1. SrAl2ZrO6 [R32]: GGA-PBE crystal density 5.186 g/cm^3, avg. NN distance rNN 1.976 angstrom, a 5.311 angstrom, unit-cell parameter c 12.93 angstrom, mean bond length between the Zr site and its 3 nearest neighbours 2.076 angstrom
2. B2 HfOs, +2% biaxial strain in the (111) plane: PW91 volume per atom 18 Å³ per atom; vs expt.: unstrained HfOs (Pm-3m): volume = 16.99 Å³/atom (diffraction)
3. MgSnAs2 [R3m], -0.75% uniaxial strain along [11-20]: PET-MAD-S 1.6 (machine-learned potential) volume per atom 28 Å³ per atom
4. Cd2SSe [Cm], Cm order with 50% unlike pairs: GGA-PBE crystal density 4.994 g/cm^3, avg. NN distance rNN 2.600 angstrom, a 15.85 angstrom, lattice constant b 4.293 angstrom, unit-cell parameter c 10.21 angstrom, lattice parameter β (conventional cell) 105.3 deg